crystal  space group  system  method  remark  result  experiment
LuMoN3  Cmcm, no. 63  -  r2SCAN meta-GGA  -  CBM effective mass 0.85 m₀  -
HfZr3O8  I-42m, no. 121  -  DFT (PBEsol)  -  largest normal-mode wavenumber at the simulation cell's Brillouin-zone center 694.3 cm^-1; energy of mixing ΔE_mix (reference states: HfO2 and ZrO2, both in space group P42/nmc) 0.654 meV/atom  -
HfZr2PbO8  I-42m  -  r2SCAN meta-GGA  -  average volume per atom 11.7 Å3/atom  -
In2Al3N4Sb  R3m, no. 160  -  DFT (PBEsol)  -  average volume per atom 15.3 Å3/atom  -
W2Mo2Te5SSe2  Pm  -  rVV10  doubtful: it relaxed to a cell whose proportions differ from the given one's by over 8%  mh* (harmonic average over directions) 1.350 m₀; Hill shear modulus 27.66 GPa; E_VRH 68.48 GPa; largest normal-mode wavenumber at the simulation cell's Brillouin-zone center 343.9 cm^-1; energy of mixing ΔE_mix (reference states: WMoS3Se and WMoTe3Se, both in space group R3m) 4.136 meV/atom; Hill-averaged Poisson ratio 0.238  -
Sc2MnFeAu8  I4/mmm  -  r2SCAN+rVV10  -  density of states N(E) averaged over approximately EF ± 0.4 eV 0.389 states/eV per atom; spin polarization around the Fermi energy -13.31 %; highest spin moment of any atom 4.320 μB  -
VTi2W3  P4/mmm, no. 123  -  DFT (PBEsol)  without LO-TO splitting  top zone-centre optical mode 274 cm^-1  -
La2CoSn  R3m, no. 160  -  HSE06 hybrid DFT  without LO-TO splitting  top zone-centre optical mode 190 cm^-1  -
CdZnHg2STe3  Amm2, no. 38  -  rSCAN  doubtful: it includes the strain energy of another functional's geometry  E_form -0.39 eV/atom  -
orthorhombic perovskite calcium zirconium trioxide  -  -  r2SCAN meta-GGA  -  static k value 37.4  static permittivity 30 (orthorhombic perovskite)
Heusler ZrRu2Sn  -  -  HSE06 hybrid DFT  doubtful  calculated electronic band gap 0.52 eV  -
LiCu3TiS4  P-43m, no. 215  -  HISS  -  average volume per atom 18.6 Å3/atom  -
hafnium(IV) sulfide  Pnma, no. 62  -  HSE06 hybrid DFT  -  average volume per atom 17.7 Å3/atom  -
HfSe2Cl2  P-1  -  rVV10  -  B0 28 GPa  -
Ba2CaCl6  P-62m, no. 189  in the Ba2SrCl6 lattice  r2SCAN meta-GGA  -  static k value 13.7  -
MgRuPd2  P4/mmm, no. 123  -  HSE06 hybrid DFT  -  density of states N(E) averaged over approximately EF ± 0.2 eV 0.736 states/eV per atom; mean Fermi speed 4.252 10⁵ m/s; elastic constant C11 168.4 GPa; elastic constant C12 173.1 GPa; elastic constant C13 142.2 GPa; elastic constant C33 224.4 GPa  -